crystal  space group  case  experimental value  functional  remark  result
K2Ca2SbBi  P4mm  -  -  rSCAN  doubtful: it includes the strain energy of another functional's geometry  enthalpy of formation -0.91 eV/atom
Mg2SbAs3  #36  at a pressure of 1 GPa  -  r2SCAN  -  calculated lowest direct bandgap 1.089 eV
Y3O4Br  #123  -  -  HSE06  -  ρ 4.938 g/cm3; mean NN distance 2.354 Å; cell parameter a 3.901 Å; length of lattice vector c 9.074 Å; mean first-shell distance at the Y site 2.266 Å
chalcopyrite CdGeAs2  I-42d  at 2 GPa  CdGeAs2 (I-42d) at ambient pressure: band gap = 0.57 eV  HSE06  -  calculated lowest direct bandgap 0.663 eV